Calculated properties

- AgZn₂GaO₄ (silver zinc gallium oxide) in I4̄2m, no. 121: PBEsol cell volume per atom 12.5 Å^3/atom
- Ba₂Mg₂PbGe (barium magnesium lead germanide) in Imma, no. 74: LDA cell volume per atom 29.6 Å^3/atom
- TiCu2Al in Fm-3m: EAM (force field) cell volume per atom 14.5 Å^3/atom [lab value: volume = 13.66 Å³/atom (diffraction)]
- NbW₂MoS₈ (niobium tungsten molybdenum sulfide) in Pm, no. 6: rVV10 cell volume per atom 18.8 Å^3/atom
- LaAlSi₂ (lanthanum aluminum silicide) in P3̄m1, no. 164: PET-MAD-S 1.6 (machine-learned potential) cell volume per atom 21.8 Å^3/atom [lab value: volume = 21.80 Å³/atom (diffraction)]
- Sr₂Pt₂SbAs₃ in Amm2, no. 38: PBEsol cell volume per atom 22.9 Å^3/atom
- In₂Ga₄Te₅Se in Cm, no. 8: rev-vdW-DF2 cell volume per atom 31.3 Å^3/atom
- TiIr2 in Cmmm: TM cell volume per atom 14.4 Å^3/atom
- Ni8P in I4/mmm: PBEsol cell volume per atom 10.3 Å^3/atom
- GaIn3AlN5 in Imm2: PET-OMAD-S (machine-learned potential) cell volume per atom 13.5 Å^3/atom
- Ti2GaN in R3m: r2SCAN cell volume per atom 12.9 Å^3/atom
- Sc₂Se (scandium selenide) in P6₃/mmc, no. 194: PBEsol cell volume per atom 21.9 Å^3/atom
- BaAgSbSe₃ in P2₁/m, no. 11: PBEsol cell volume per atom 27.1 Å^3/atom
- Co₃Ge₄ (cobalt germanide) in C2/m, no. 12: r2SCAN cell volume per atom 13.8 Å^3/atom
- La-Al compound La₃Al₄ in Immm, no. 71: r2SCAN cell volume per atom 28.2 Å^3/atom
- PdCd in P4/mmm: PBEsol cell volume per atom 16.6 Å^3/atom [lab value: volume = 16.64 Å³/atom (diffraction)]
- Y-Ag-Zn compound Y₄AgZn in P4/mmm, no. 123: r2SCAN+D3(BJ)-ATM cell volume per atom 26.6 Å^3/atom
- Au-Cu-Sn compound Au₅CuSn₆ in P3̄1m, no. 162: MACE-MPA-0 (machine-learned potential) cell volume per atom 23.2 Å^3/atom
- Hf₄CuAg₃Ge₈ (hafnium copper silver germanide) in I4̄2m, no. 121: PBEsol cell volume per atom 17.0 Å^3/atom
- Sc₃InN₄ (scandium indium nitride) in Pmmn, no. 59: r2SCAN cell volume per atom 11.7 Å^3/atom
- Pt-Ni compound PtNi₅ in P3̄m1, no. 164: PET-OMat-S (machine-learned potential) cell volume per atom 11.9 Å^3/atom
- Mo₃FeS₄ (molybdenum iron sulfide) in P1̄, no. 2: PBEsol cell volume per atom 16.0 Å^3/atom [lab value: volume = 16.79 Å³/atom (diffraction)]
- ScFeRuCP in Cmc2₁, no. 36: r2SCAN cell volume per atom 12.7 Å^3/atom
- SrIrO₄ (strontium iridium oxide) in C2/c, no. 15: MACE-MPA-0 (machine-learned potential) cell volume per atom 15.4 Å^3/atom
- Sr-Ir compound Sr₂Ir in Fm3̄m, no. 225: PBEsol cell volume per atom 30.2 Å^3/atom
- SnGeSTe in Pm, no. 6: r2SCAN+rVV10 cell volume per atom 26.5 Å^3/atom
- Zr4TiIn3 in I4/mmm: PET-OMAD-S (machine-learned potential) cell volume per atom 20.8 Å^3/atom
- Cu4SnSiTe6 in Cm: r2SCAN cell volume per atom 27.4 Å^3/atom
- Ca-La compound Ca₃La₄ in I4/mmm, no. 139: PBEsol cell volume per atom 36.9 Å^3/atom
- LaSb₂O₄I in P4/mmm, no. 123: PBEsol cell volume per atom 17.9 Å^3/atom
- Ba₅Sb₄ (barium antimonide) in Cmce, no. 64: r2SCAN cell volume per atom 41.6 Å^3/atom
- HfZrTi₆Pd₈In₄Sb₄ in C2, no. 5: r2SCAN cell volume per atom 20.1 Å^3/atom